{"compound": "C12H7NO3", "space_group": "P-1", "method": "HSE06+D3", "volume [Å³/atom]": 10.0, "expt.": "volume 10.20 Å³/atom (293 K, diffraction)"}
{"compound": "Ba2LaTaO6", "space_group": "R-3", "system": "-0.75% uniaxial strain along [1-100]", "method": "HSE06", "volume [Å³/atom]": 16.1}
{"compound": "AgCo3Ti8", "space_group": "P4/mmm, #123", "method": "r²SCAN", "density of states within about 0.4 eV of the Fermi level [states/eV per atom]": 0.740, "spin polarisation near the Fermi level [%]": 4.77, "largest spin moment on one atom [μB]": 1.233}
{"compound": "CdO", "space_group": "Fm-3m, #225", "method": "r²SCAN", "remark": "without LO-TO splitting", "top optical phonon [cm-1]": 270, "expt.": "highest zone-centre phonon 262 cm⁻¹ (rocksalt, infrared measurements)"}
{"compound": "ordered Al0.5Ga1.5O3", "space_group": "R3, #146", "system": "+2% (0001) biaxial strain", "method": "GLLB-SC", "remark": "doubtful", "hole mass (harmonic mean over directions) [m_e]": 1.877}
{"compound": "SnAu", "space_group": "Immm, #71", "method": "GGA-PBEsol", "volume [Å³/atom]": 22.5, "expt.": "SnAu (P63/mmc): volume 22.35 Å³/atom (diffraction)"}
{"compound": "InMoN2", "space_group": "R-3m", "method": "vdW-DF-cx", "density of states within about 0.2 eV of the Fermi level [states/eV per atom]": 0.626, "mean Fermi velocity [10⁵ m/s]": 3.705}
{"compound": "HfCrCN", "space_group": "Imma, #74", "method": "GGA-PBEsol", "remark": "doubtful: it relaxed to a cell whose proportions differ from the given one's by over 8%", "density of states within about 0.4 eV of the Fermi level [states/eV per atom]": 0.507, "spin polarisation near the Fermi level [%]": 39.71, "largest spin moment on one atom [μB]": 1.761, "energy relative to the I-4m2 order [meV/atom]": -13.46}
{"compound": "In2AuPt3Ce4", "space_group": "Amm2, #38", "method": "HSE06", "density of states within about 0.2 eV of the Fermi level [states/eV per atom]": 0.803}
{"compound": "ZnNi6Mn", "space_group": "P4/mmm, #123", "method": "AM05+SOC", "net moment [μB/atom]": 0.68}
{"compound": "Ni2Pt2Pd3Fe3", "space_group": "Pm, #6", "method": "EAM (force field)", "remark": "without LO-TO splitting", "top optical phonon [cm-1]": 285}
{"compound": "ZrTiB2", "space_group": "P21/c", "method": "PET-OMat-S (machine-learned potential)", "volume [Å³/atom]": 12.2}